According to r²SCAN+rVV10, NbSi in Pnma has a shear modulus of 105 GPa and a Young's modulus of 268 GPa.
At the DFT (r2SCAN) level, trigonal SnO$_{2}$ (stannic oxide) in P$\bar{3}$m1, trigonal shows a shear modulus of 34 GPa and a Young's modulus of 84 GPa. Experiment gives SnO2 (P42/mnm) a Young's modulus of 263 GPa (298 K). Experiment gives SnO2 (rutile, P42/mnm) a shear modulus of 101.8 GPa.
At the DFT (r2SCAN) level, orthorhombic Hf$_{4}$O in Cmce, orthorhombic shows a shear modulus of 84 GPa and a Young's modulus of 212 GPa.
According to r²SCAN+rVV10, cubic K$_{2}$Pb$_{2}$O$_{3}$ in I2$_{1}$3, cubic has a shear modulus of 17 GPa and a Young's modulus of 43 GPa.
At the DFT (r2SCAN) level, rhombohedral TaFe in R$\bar{3}$m, rhombohedral shows a shear modulus of 99 GPa and a Young's modulus of 254 GPa. When Ta0.5Fe0.5 (alloy, R-3m) is measured, the Young's modulus is 271 GPa (nanoindentation).
According to DFT (r2SCAN), rhombohedral La$_{2}$Rh$_{7}$ in R$\bar{3}$m, rhombohedral has a shear modulus of 57 GPa and a Young's modulus of 152 GPa.
At the DFT (r2SCAN) level, orthorhombic HoNiSi$_{2}$ in Cmcm, orthorhombic shows a shear modulus of 73 GPa and a Young's modulus of 186 GPa.
According to r²SCAN+rVV10, tetragonal RhSn$_{2}$ in I4/mcm, tetragonal has a shear modulus of 58 GPa and a Young's modulus of 151 GPa.
According to DFT (r2SCAN), tetragonal Mg$_{2}$GeN$_{2}$ in P4$_{2}$/mbc, tetragonal has a shear modulus of 82 GPa and a Young's modulus of 197 GPa.
According to r²SCAN+rVV10, orthorhombic ZrRuH$_{3}$ in Cmcm, orthorhombic has a shear modulus of 72 GPa and a Young's modulus of 188 GPa.
At the r²SCAN+rVV10 level, Ba2CuO2Br in R-3m shows a shear modulus of 15 GPa and a Young's modulus of 41 GPa.
At the DFT (r2SCAN) level, Zr7SnO16 in P1 shows a shear modulus of 93 GPa and a Young's modulus of 233 GPa.
At the r²SCAN+rVV10 level, rhombohedral AlS (aluminum monosulfide) in R$\bar{3}$m, rhombohedral shows a shear modulus of 21 GPa and a Young's modulus of 53 GPa.
At the r²SCAN+rVV10 level, BaMn2O4 in Pbcm shows a shear modulus of 55 GPa and a Young's modulus of 139 GPa.
According to DFT (r2SCAN), orthorhombic MgInCrO$_{4}$ in Imma, orthorhombic has a shear modulus of 70 GPa and a Young's modulus of 184 GPa.
According to DFT (r2SCAN), orthorhombic Mn$_{3}$Fe in Pmmm, orthorhombic has a shear modulus of 55 GPa and a Young's modulus of 135 GPa.
At the DFT (r2SCAN) level, tetragonal Sc$_{2}$ZrOs$_{2}$Cd in P4/mmm, tetragonal shows a shear modulus of 67 GPa and a Young's modulus of 170 GPa.
At the DFT (r2SCAN) level, rhombohedral FeRh$_{5}$Ga$_{4}$ in R$\bar{3}$m, rhombohedral shows a shear modulus of 85 GPa and a Young's modulus of 226 GPa.
According to r²SCAN+rVV10, wurtzite InAs in P63mc has a shear modulus of 28 GPa and a Young's modulus of 72 GPa. In experiments on InAs (F-43m), the shear modulus is 28 GPa and the Young's modulus is 76 GPa (polycrystal).
At the DFT (PBEsol) level, Ti3Cu4 in I4/mmm shows a shear modulus of 68 GPa and a Young's modulus of 177 GPa.
According to DFT (r2SCAN), cubic Hf$_{3}$GaC in Pm$\bar{3}$m, cubic has a shear modulus of 81 GPa and a Young's modulus of 208 GPa.
At the DFT (r2SCAN) level, Ni8Ir in I4/mmm shows a shear modulus of 111 GPa and a Young's modulus of 287 GPa.
At the r²SCAN+rVV10 level, monoclinic ordered BiTe$_{0.5}$S$_{2.5}$ in P2$_{1}$/m, monoclinic shows a shear modulus of 10 GPa and a Young's modulus of 25 GPa.
At the DFT (PBEsol) level, rhombohedral CdCN$_{2}$ (cadmium cyanamide) in R$\bar{3}$m, rhombohedral shows a shear modulus of 24 GPa and a Young's modulus of 67 GPa.
According to r²SCAN+rVV10, Na2TlSb4 in Pbam has a shear modulus of 12 GPa and a Young's modulus of 30 GPa.
According to DFT (r2SCAN), tetragonal ZnCN$_{2}$ (zinc cyanamide) in I$\bar{4}$2d, tetragonal has a shear modulus of 24 GPa and a Young's modulus of 65 GPa.
At the r²SCAN+rVV10 level, orthorhombic CuGeAsTe in I2$_{1}$2$_{1}$2$_{1}$, orthorhombic shows a shear modulus of 34 GPa and a Young's modulus of 87 GPa.
According to DFT (r2SCAN), orthorhombic LaIrCu in Pnma, orthorhombic has a shear modulus of 27 GPa and a Young's modulus of 74 GPa.
According to DFT (r2SCAN), tetragonal TiMnGa$_{2}$ in P4/mmm, tetragonal has a shear modulus of 73 GPa and a Young's modulus of 178 GPa.
According to DFT (r2SCAN), Sc2Al3 in Fdd2 has a shear modulus of 49 GPa and a Young's modulus of 122 GPa.
According to r²SCAN+D4, monoclinic Zn$_{8}$SbP$_{7}$Se$_{8}$S$_{16}$ in Cm, monoclinic has a shear modulus of 17 GPa and a Young's modulus of 43 GPa.
According to r²SCAN+rVV10, triclinic AgCd$_{3}$GaS$_{5}$ in P1, triclinic has a shear modulus of 17 GPa and a Young's modulus of 47 GPa.